Computed values

WC run on silicon nitride (Fd-3m), on the lattice of Ge3N4 finished: computed band gap = 2.53 eV [expt.: unstrained Si3N4 (amorphous): band gap = 5.0 eV (298 K)]
PBEsol+D3 run on AlN (P-6m2) (remark: doubtful: the gap is so narrow that the bands may be crossed or inverted) finished: computed minimum direct band gap = 1.489 eV [expt.: AlN (F-43m): smallest direct gap = 5.93 eV (film, spectroscopic ellipsometry)]
PET-MAD-S 1.6 (machine-learned potential) run on orthorhombic Sr2Si (Pnma), +1.5% biaxial strain in the (010) plane finished: mean atomic volume = 34.1 Å^3/atom [expt.: unstrained Sr2Si (Pnma): volume = 33.35 Å³/atom (diffraction)]
r2SCAN meta-GGA run on O3-NaRhO2 (R-3m) finished: computed band gap = 1.69 eV [expt.: band gap = 1.8 eV (298 K, UV-vis diffuse reflectance)]
HSE06 hybrid DFT run on GeSiS2Se2 (C2), C2 order with 50% unlike pairs (remark: doubtful: it includes the strain energy of another functional's geometry) finished: E − E(C2 order, 67% unlike pairs) = 0.985 meV per atom
GGA-PBE run on ordered W0.5Mo0.5O3 (Pmma) finished: computed minimum direct band gap = 0.200 eV
MACE-MPA-0 (machine-learned potential) run on BiPb2TaO6 (Pmm2) finished: ΔHf = -1.86 eV per atom
GGA-PBE run on TiZn2 (P63/mmc) finished: ΔHf = -0.19 eV per atom
DFT-LDA run on Sn2SbI (P-6m2) (remark: doubtful: differences from other cells or methods may come from unequal k-meshes, smearings or other settings) finished: C44 = 26.20 GPa
r2SCAN meta-GGA run on fcc nickel finished: mean atomic volume = 10.5 Å^3/atom [expt.: volume = 10.94 Å³/atom (diffraction)]
PET-OMAD-S+D3(BJ) (machine-learned potential) run on HfZrS2Se2 (P-3m1), +2% biaxial strain in the (0001) plane finished: min. optical phonon freq. at Γ (imag. as negative) = 34.36 cm⁻¹
GGA-PBE run on Y6ScGaN8 (C2/m), +0.5% uniaxial strain along [001] finished: mean atomic volume = 13.8 Å^3/atom
GGA-PBE run on MgZn4S3Se2 (R3m) finished: hole eff. mass (directional harmonic avg.) = 0.386 m₀
PBEsol+U run on YV2CoH6 (Amm2) finished: density of electronic states g(E) within roughly 0.2 eV on either side of the Fermi level = 0.383 states/eV per atom, near-EF spin polarization = -8.99 %, largest local spin magnetic moment μ_spin = 0.929 Bohr magnetons
GGA-PBEsol run on Ga5BAs6 (P3m1), -1.5% biaxial strain in the (10-10) plane finished: mean atomic volume = 21.1 Å^3/atom
GGA-PBE run on lead selenide, freestanding sheet finished: hole eff. mass (directional harmonic avg.) = 0.120 m₀
optB88-vdW run on AuAs3 (P4/mmm) (remark: doubtful) finished: density of electronic states g(E) within roughly 0.2 eV on either side of the Fermi level = 0.434 states/eV per atom, average electron speed at the Fermi level = 11.05 10⁵ m/s
r²SCAN+D3(BJ) run on W2Se3S (R3m) finished: mean atomic volume = 19.9 Å^3/atom
AM05 run on Co2Ni3Cu2 (R3m), -1% biaxial strain in the (0001) plane finished: magnetic moment = 0.72 μ_B/atom
PET-OMAD-S (machine-learned potential) run on GaNbCGe (R3m) finished: min. optical phonon freq. at Γ (imag. as negative) = 45.26 cm⁻¹
PET-OMat-S (machine-learned potential) run on double perovskite Ba2LuNbO6 finished: aggregate compressional wave velocity VP = 6.017 km/s, isotropic aggregate VS = 3.500 km/s, elastic Debye temperature θD = 467.4 K
CHGNet 0.3.0 (machine-learned potential) run on B2 IrAl (Pm-3m) finished: VRH shear modulus G = 58.83 GPa, Young's modulus (Voigt–Reuss–Hill average) = 162.3 GPa, C11 = 282.2 GPa, C12 = 194.9 GPa, C44 = 71.85 GPa, Poisson's ratio (Voigt–Reuss–Hill average) = 0.379
r2SCAN meta-GGA run on AgCd2CCl (P4/mmm), +1.5% shear strain between [100] and [001] finished: computed minimum direct band gap = 1.032 eV
MACE-MPA-0 (machine-learned potential) run on AsTaTe4 (Cmmm), at 0.5 GPa finished: mean atomic volume = 30.1 Å^3/atom